Simulation summary

r2SCAN+SOC predicts that Al substituting for Zn in CaZn2Ga3 (P6/mmm) (1 in 12) has a substitution energy of 0.25 eV.
DFT (LDA) gives Y3Sc2 (R-3m, no. 166) an electronic density of states near the Fermi level (within about 0.4 eV) of 1.721 states/eV per atom.
DFT-HSE06 gives a film with its surfaces parallel to the (110) planes of CaPtZn3 (~10 Å thick ({112} of the parent tetragonal lattice)) an electronic density of states near the Fermi level (within about 0.2 eV) of 0.320 states/eV per atom.
DFT (LDA) predicts that CdSnGe2O6 (C2/c) (remark: doubtful: it includes the strain energy of another functional's geometry) has a formation energy of -1.65 eV per atom.
DFT-r2SCAN gives a neutral Al vacancy defect (site 3 of 3) in InAlP2 (Pmm2, no. 25) (supercell of 24 atoms) a computed largest eigenvalue gap in the neighborhood of the Fermi level of 1.374 eV and a computed HOMO-LUMO energy gap ΔE_HL of 0.000 eV. When In0.5Al0.5P (zincblende random alloy, F-43m) is measured, the smallest direct gap is 2.6 eV (film, low-temperature optical absorption).
DFT-PBEsol predicts that the (110) surface plane of pyrite-type GeN2 (5.0 Å thick) has an electron work function of 5.06 eV.
DFT-PBEsol predicts that a substitutional Ir impurity at the Pd site in ThPdPb (F-43m, no. 216) (1 out of 8) has a substitution energy of 0.56 eV.
DFT-r2SCAN gives an ultrathin sheet of InGaSeTe (remark: doubtful) a CBM depth below vacuum of 4.71 eV.